Calculated properties

1. monoclinic tantalum cobalt copper arsenide TaCo3CuAs4 in Pm, #6: r2SCAN+rVV10 average volume per atom 13.9 Å3/atom
2. trigonal gallium telluride Ga3Te2 in P3m1, #156: r2SCAN+rVV10 average volume per atom 28.7 Å3/atom
3. cubic lithium iron chromium sulfide LiFeCr4S8 in F-43m, #216: r2SCAN average volume per atom 17.8 Å3/atom
4. Ru2Pd3Sb5 in Pmn21: r2SCAN+rVV10 average volume per atom 19.4 Å3/atom
5. orthorhombic scandium titanium antimonide ScTi3Sb4 in Fmmm, #69: r2SCAN+rVV10 average volume per atom 20.8 Å3/atom
6. triclinic AgMg2(PO4)2 in P-1, #2: r2SCAN average volume per atom 11.7 Å3/atom
7. cubic Cu3Cd2Mn3Tc8O24 in Pm-3, #200: r2SCAN+U average volume per atom 10.8 Å3/atom
8. tetragonal RuIrSn6 intermetallic in P4/n, #85: r2SCAN average volume per atom 22.5 Å3/atom
9. hexagonal Y3Sn intermetallic in P6_3/mmc, #194: r2SCAN average volume per atom 28.7 Å3/atom
10. rhombohedral aluminum zirconium molybdenum sulfide AlZrMoS5 in R3m, #160: r2SCAN+rVV10 average volume per atom 19.7 Å3/atom
11. NbNiAs2 in P63/mmc, no spin: r2SCAN+rVV10 average volume per atom 15.6 Å3/atom; vs experiment: NbNiAs2 (Pnma): volume 15.42 Å³/atom (diffraction)
12. rhombohedral Mg2Mn3Ga intermetallic in R-3m, #166: r2SCAN average volume per atom 17.1 Å3/atom
13. trigonal neodymium europium vanadium selenide Nd2EuVSe6 in P-3m1, #164: r2SCAN average volume per atom 26.4 Å3/atom
14. Lu2CuFeO5 in Pmn21: r2SCAN+U average volume per atom 13.2 Å3/atom
15. trigonal indium germanide In5Ge3 in P3m1, #156: r2SCAN average volume per atom 26.1 Å3/atom
16. tetragonal rubidium titanium fluoride Rb3Ti4F16 in P-4m2, #115: r2SCAN average volume per atom 16.6 Å3/atom
17. cubic scandium osmium aluminum silicide Sc6Os7Al8Si8 in Fm-3m, #225: r2SCAN average volume per atom 15.3 Å3/atom
18. orthorhombic WBi intermetallic in Pnma, #62: r2SCAN+rVV10 average volume per atom 22.1 Å3/atom
19. cubic Li2MnGa intermetallic in F-43m, #216: r2SCAN average volume per atom 14.9 Å3/atom
20. cubic Ca3CTe in Pm-3m, #221: r2SCAN+rVV10 average volume per atom 24.8 Å3/atom
21. WFe3Ge4 in R3: r2SCAN+rVV10 average volume per atom 13.8 Å3/atom
22. Ag2IrWO6 in P-1: r2SCAN average volume per atom 14.5 Å3/atom
23. orthorhombic yttrium gold sulfide YAu3S3 in Fddd, #70: r2SCAN+rVV10 average volume per atom 22.4 Å3/atom
24. monoclinic magnesium scandium niobium nitride MgScNb2N5 in P2/m, #10: r2SCAN average volume per atom 12.9 Å3/atom